Computed values

According to HSE06+D3(BJ), GaIn3Se2Te2 (R3m, rhombohedral) (strained +0.75% in shear between [1-100] and [11-20]) has a calculated bandgap energy of 0.52 eV. According to N12-SX, HfSe3TeZr (P3m1, trigonal) has a calculated bandgap energy of 0.00 eV. At the GAM level, Ga4GeS2Si (I-4, tetragonal) shows a calculated bandgap energy of 0.83 eV. According to DFT-HSE06, Cd3Mg2S3Te2 (R3m, rhombohedral) has a calculated bandgap energy of 1.02 eV. At the HSE06+D3 level, epsilon-InSe (P-6m2) (+3.38% shear strain between [1-100] and [0001]) shows a calculated bandgap energy of 1.22 eV. When unstrained InSe (P-6m2) is measured, the band gap is 1.31 eV (4 K, near-band-edge photoluminescence peak). At the DFT-HSE06 level, In2NOSc4Zr2 (I4/mmm, tetragonal) shows a calculated bandgap energy of 0.00 eV. According to DFT-HSE06, AsBa2Ca4P2Sb (I4mm, tetragonal) has a calculated bandgap energy of 2.31 eV. At the BLYP level, Ag2SiSeTe2 (Cmc21) shows a calculated bandgap energy of 0.34 eV. According to DFT-PBEsol, TiHfGaAl (Pmmm) has a calculated bandgap energy of 0.00 eV. According to DFT-HSE06, alpha-boron (uniaxial [11-20] strain of +1.5%, laterally clamped) has a calculated bandgap energy of 2.28 eV. As measured, unstrained B (phase not stated) has a band gap of 1.6 eV (298 K, indirect). According to DFT (LDA), Al3As2Sb (P3m1, trigonal) has a calculated bandgap energy of 0.68 eV. At the CAM-B3LYP level, fluorite calcium fluoride (uniaxial [110] strain of +1.5%, laterally clamped) shows a calculated bandgap energy of 12.49 eV. In the lab, unstrained CaF2 (Fm-3m) shows a band gap of 12.0 eV (approximate value). According to DFT-r2SCAN, HOScSe (P21/m, monoclinic) has a calculated bandgap energy of 1.67 eV. At the DFT-r2SCAN level, Be4Pb2S3Se3 (P3m1, trigonal) shows a calculated bandgap energy of 0.00 eV. At the HSE12s+SOC level, BrI2 (C2, monoclinic) (uniaxial [010] strain of +3%, laterally clamped) shows a calculated bandgap energy of 1.93 eV. At the DFT-HSE06 level, AlC2CsS6 (R-3, rhombohedral) shows a calculated bandgap energy of 1.83 eV. According to HISS, hafnium molybdenum silicide (Hf2MoSi6) (C222, orthorhombic) has a calculated bandgap energy of 0.00 eV. At the HISS level, lanthanum nickel platinum silicide (La2Ni8PtSi) (Immm, orthorhombic) shows a calculated bandgap energy of 0.00 eV. According to ωB97X, kesterite Ag2S4SiZn has a calculated bandgap energy of 7.53 eV. When Ag2S4SiZn (Pc) is measured, the optical gap is 3.28 eV (at an unstated temperature, by diffuse reflectance spectroscopy). According to DFT (LDA), Pb5HgTe6 (C2/m) has a calculated bandgap energy of 0.00 eV. According to DFT-HSE06, pyrochlore scandium disilicate ((111) biaxial strain, ε = -1%) has a calculated bandgap energy of 5.68 eV. At the ωB97X level, zinc silicon nitride (R3m, rhombohedral) ((10-10) biaxial strain, ε = -1%) shows a calculated bandgap energy of 7.28 eV. At the r2SCAN+rVV10 level, Mg2S3Te2Zn3 (R3m, rhombohedral) (+2% [1-100] uniaxial strain) shows a calculated bandgap energy of 1.02 eV. At the DFT-HSE06 level, Li2Se2SnSrTe2 (Fmm2, orthorhombic) shows a calculated bandgap energy of 1.89 eV.